DFT results

With DFT-HSE06, we obtain for MnRb3Cl5 (I4/mcm) a total magnetic moment per atom of 0.56 μB/atom.
Calculations on Ni2Co3Nb (P4/mmm) with GAM yield a total magnetic moment per atom of 1.04 μB/atom.
Calculations on infinite-layer NiGdO2 (at 4 GPa) with DFT-r2SCAN yield a total magnetic moment per atom of 1.99 μB/atom.
Calculations on Pd3Fe (P4/mmm) with DFT-HSE06 yield a total magnetic moment per atom of 0.06 μB/atom. Experimentally, Pd3Fe (Cu3Au type, Pm-3m) has a saturation moment per atom of 1 μB (approximate value).
With DFT-PBEsol, we obtain for FeBiO3 (R3c) (remark: not the ground state) a total magnetic moment per atom of 0.64 μB/atom. When FeBiO3 (perovskite) is measured, the saturation moment per atom is 0.01 μB (in a saturating field, 5 K, weak ferromagnetism of canted antiferromagnet, epitaxial film, SQUID magnetometry).
Calculations on O (P41212) with DD-RSH-CAM yield a total magnetic moment per atom of 1.00 μB/atom.
Calculations on TbTe (Fm-3m) (+2% biaxial strain in the (110) plane) with DFT-HSE06 yield a total magnetic moment per atom of 3.12 μB/atom.
With r2SCAN+rVV10, we obtain for PtMo2VS8 (P2/m) a total magnetic moment per atom of 0.10 μB/atom.
With v2-sregTM, we obtain for Co3Sn2Pd2Ni (P-4m2) a total magnetic moment per atom of 0.59 μB/atom.
Calculations on CoCuCsS2 (I-4m2) with optB86b-vdW yield a total magnetic moment per atom of 0.52 μB/atom.
Calculations on GaInMo2O8 (Imm2) (at 7.5 GPa) with DFT-r2SCAN yield a total magnetic moment per atom of 0.17 μB/atom.
Calculations on CdMnTi2C (I4/mmm) (on the lattice of Sc2MnCdC) with PBEsol+SOC yield a total magnetic moment per atom of 0.00 μB/atom.
Calculations on Fe4ReY (F-43m) with DFT-r2SCAN yield a total magnetic moment per atom of 1.71 μB/atom.
With vdW-DF-cx, we obtain for CoMoTa (I4mm) a total magnetic moment per atom of 0.39 μB/atom.
With DFT-PBEsol, we obtain for CoMn2Cr (Fm-3m) (+0.8% biaxial strain in the (110) plane) (remark: doubtful) a total magnetic moment per atom of 1.21 μB/atom.
With HISS, we obtain for Pt9MnTa2 (P4/mmm) a total magnetic moment per atom of 0.42 μB/atom.
Calculations on Fe5Co3PtNi (P4mm) (-0.5% uniaxial strain along [110]) with DFT-PBEsol yield a total magnetic moment per atom of 1.94 μB/atom.
With DFT (LDA), we obtain for Al4Co2Mn (R-3m) a total magnetic moment per atom of 0.43 μB/atom.
Calculations on SnV2O6 (P-31m) (spins ferromagnetic) with DFT (LDA) yield a total magnetic moment per atom of 0.17 μB/atom.
Calculations on Ni2PdPtFe4 (Cmmm) with TASK yield a total magnetic moment per atom of 1.81 μB/atom.
Calculations on Co3Sn2S2 (R-3m) with DFT-PBEsol yield a total magnetic moment per atom of 0.13 μB/atom. When it is measured, the saturation moment per atom is 0.12 μB (shandite, single crystal, 5 K, VSM hysteresis loop with fit).
With DFT-PBEsol, we obtain for a sheet of Mo3S4Se2 a total magnetic moment per atom of 0.11 μB/atom.
Calculations on PuRb2O2Cl4 (C2/m) (+1.6% biaxial strain in the (001) plane) with mBEEF yield a total magnetic moment per atom of 0.22 μB/atom.
With DFT-r2SCAN, we obtain for Ni4PtPd2Fe (Pmmm) a total magnetic moment per atom of 0.93 μB/atom.